Calculated properties

Compound & Symmetry & Case & Theory & Remark & Result & measured \\
\hline
CoSnSb$_{2}$ & R3m, #160 & - & PET-OMat-S (machine-learned potential) & - & formation energy 0.22 eV/atom & - \\
BaCdAsF & P4/nmm, #129 & +2% axial strain in the [001] direction & PBE0@PBE & - & calculated smallest direct gap 2.450 eV & - \\
CdMnTe$_{2}$ & Cm, #8 & - & DFT (PBE) & doubtful: it includes the strain energy of another functional's geometry & formation energy -0.27 eV/atom & - \\
ordered Cd$_{0.25}$Zn$_{0.75}$O & Amm2, #38 & under biaxial strain of +1% in the (001) plane & DFT (PBE) & - & lattice constant a 3.380 Å; lattice constant b 6.816 Å; lattice constant c 9.405 Å; density 5.710 g/cm³; mean distance to the nearest neighbour 2.029 Å; shortest distance from Zn to its first shell of neighbours 1.978 Å & - \\
WMoCo$_{2}$Al$_{4}$ & Pmm2, #25 & under biaxial strain of -0.5% in the (001) plane & vdW-DF-cx & not the ground state & calculated band gap 0.00 eV & - \\
BiNbI$_{8}$ & C2/m, #12 & - & PBE+D3(BJ) & - & volume 38.8 Å³/atom & - \\
PtMoS$_{4}$ & P2/m, #10 & at 1 gigapascals & DFT (PBEsol) & - & density of states within about 0.2 eV of the Fermi level 0.560 states/eV per atom & - \\
anatase TiO$_{2}$ & I4$_{1}$/amd, #141 & applied [110]–[001] shear of +4.5% & GW (G₀W₀@PBE) & - & calculated smallest direct gap 3.947 eV & unstrained TiO2 (anatase, I41/amd): smallest direct gap = 3.98 eV (experiment quoted from earlier work) \\
ordered Si$_{0.5}$Ge$_{0.5}$ & R-3m, #166 & under biaxial strain of +1.5% in the (0001) plane & LAK & - & electron effective mass 0.11 m_e & - \\
ordered GaSe$_{0.5}$S$_{0.5}$ & - & freestanding sheet & DFT (PBEsol) & doubtful & ionization potential 6.06 eV & - \\
BaSrTi$_{2}$O$_{6}$ & P4/mmm, #123 & P4/mmm ordering, 33% unlike pairs & DFT (PBEsol) & - & calculated band gap 1.77 eV & BaSrTi2O6 (alloy, Pm-3m): band gap = 3.46 eV (film, optical absorption edge) \\
Mn$_{2}$Pd$_{3}$Ag$_{3}$ & I4mm, #107 & - & DFT (PBEsol) & - & magnetic moment 1.10 μB/atom & - \\
Ti$_{6}$AlInC$_{2}$ & Pmma, #51 & - & DFT (PBEsol) & - & longest distance from Al to its first shell of neighbours 2.947 Å & - \\
RuFe & Pm-3m & - & DFT (LDA) & - & density of states within about 0.2 eV of the Fermi level 1.256 states/eV per atom; mean Fermi velocity 4.274 10⁵ m/s; spin polarisation near the Fermi level -32.42 %; shear modulus (Hill average) 92.03 GPa; Young's modulus (Hill average) 248.7 GPa; elastic constant C11 320.4 GPa & - \\
Pd$_{6}$Si$_{2}$Ge & P-62c, #190 & - & PW91 & - & density of states within about 0.4 eV of the Fermi level 0.209 states/eV per atom & - \\
Ag$_{3}$Se$_{2}$ & P-42$_{1}$m, #113 & - & PET-OMat-S (machine-learned potential) & - & formation energy -0.05 eV/atom & - \\